At the PBEsol level, the (11-20) surface plane of VHfN$_{2}$ [P-6m2] (7.3 Å thick) shows a WF of 3.90 eV.

According to r²SCAN+D3(BJ), WMo$_{2}$NbSe$_{8}$ [Pmm2] has an average distance between W and its 6 nearest neighbours of 2.535 Å.

According to SCAN, the neutral point defect $\mathrm{Cu_{i}}$ in TiSi$_{3}$C$_{4}$ [R3m] (32-atom cell, chemical potentials of the pure elements) (remark: doubtful: it includes the strain energy of another functional's geometry) has an energy of formation of 3.11 eV.

In the lab, SnS2 (P-3m1) shows an electron affinity of 4.24 eV. According to HSEsol, a sheet of 2H-SnS2 [P-3m1] (2 layers) has an E$_{vac}$ − E$_{CBM}$ of 5.10 eV.

According to PBEsol, the neutral point defect $\mathrm{Sn_{Ag}}$ (site 5 of 8) in Sn$_{3}$Ag$_{12}$Sb [Pmm2] (32-atom cell, chemical potentials of the pure elements) has an energy of formation of 0.65 eV.

At the HSEsol level, the (110) surface plane of Ga$_{4}$GeS$_{8}$ [C2/m] (3.5 Å thick) (remark: doubtful: the cells may differ in a second way, such as a distortion that only some of them made, so their differences needn't come from the stated change) shows an E$_{vac}$ − E$_{CBM}$ of 4.81 eV.

According to PBEsol, CrMo$_{3}$N$_{4}$ [P-3m1] has a lattice parameter a of 2.811 Å and a cell parameter along the c axis of 10.96 Å.

Experimentally, WO3 (P6/mmm) has a band gap of 2.81 eV (nanostructure, UV-vis diffuse reflectance). At the PBE0@PBE level, h-WO$_{3}$ [P6/mmm] shows a calculated band gap of 2.83 eV.

According to PBEsol, Pb substituting for Ga in AgGaTe2 [I-42d] (1 in 8) has a calculated E$_{gap}$ (HOMO-LUMO) of 0.000 eV.

According to PBEsol, the (010) surface of AuCu4Al5 [Cm] (4.1 Å film) has a surface energy per unit area of 1.33 J/m2.

According to PBE, the (11-20) surface plane of SnPbSSe [R3m] (6.4 Å thick) has a surface energy per unit area of 0.35 J/m2.

According to PBEsol, the (11-20) surface plane of Al$_{3}$CuTi [P3m1] (6.2 Å thick) has a mean NN distance of 2.541 Å, a slab thickness between the outermost nuclei of 4.526 Å and a shortest interatomic distance of 2.378 Å.

At the optB86b-vdW level, the (100) surface of WGe2 [I4/mmm] (8.4 Å film) shows a D(E) averaged from about 0.2 eV below to about 0.2 eV above E$_{F}$ of 0.536 states/eV per atom.

According to r²SCAN, VTaAlScO$_{8}$ [I-4] has an orientationally averaged effective hole mass (harmonic average) of 1.458 m_0.

At the HSE06 level, the (11-20) surface plane of AlScMgO$_{4}$ [R3m] (6.5 Å thick) shows an ionization potential (IP) of 6.84 eV.

At the PET-MAD-S 1.6 (machine-learned potential) level, the (110) surface plane of HfTiCN [P4/mmm] (4.5 Å thick) shows a surface energy per unit area of 1.73 J/m2.

At the LDA level, a (10-11) film of Ni3S2 (about 8 Å thick) shows a D(E) averaged from about 0.2 eV below to about 0.2 eV above E$_{F}$ of 0.593 states/eV per atom.

At the SCAN level, the (001) surface of AlTaO4 [P2/c] (4.9 Å film) (remark: doubtful: it includes the strain energy of another functional's geometry) shows a surface energy per unit area of 1.53 J/m2.

According to rVV10, the neutral point defect $\mathrm{V_{Ga}}$ (3-fold site) in Ga$_{2}$CS [R3m] (supercell size: 28 atoms) has a maximum spin magnetic moment on a single atom of 0.165 μ_B.

Experimentally, GaP (wurtzite, P63mc) has a band gap of 2.13 eV (nanostructure, 4 K). At the HSE06@PBE level, the (10-10) surface of wurtzite GaP [P63mc] (10.0 Å film) shows a calculated band gap of 2.13 eV.

According to HSE06, the (100) surface plane of GaIn$_{2}$Sb$_{3}$ [I-4m2] (4.6 Å thick) has an ionization potential (IP) of 5.19 eV.

According to r²SCAN, the neutral point defect $\mathrm{V_{C}}$ (next to 5 Hf and 1 Ti) in Hf$_{2}$TiC$_{2}$N [I4mm] (supercell size: 30 atoms) has a D(E) averaged from about 0.4 eV below to about 0.4 eV above E$_{F}$ of 0.242 states/eV per atom.

At the r²SCAN+D3(BJ) level, the point defect $\mathrm{Sb_{Se}}$ (next to 3 Mo) in WMo$_{3}$S$_{4}$Se$_{4}$ [R3m] (1 of 8 replaced) shows a calculated maximum bandgap in the neighbourhood of the Fermi energy of 0.525 eV and a calculated E$_{gap}$ (HOMO-LUMO) of 0.000 eV.

At the r²SCAN level, the (11-20) surface of NbS [P-6m2] (9.8 Å film) shows a WF of 4.12 eV.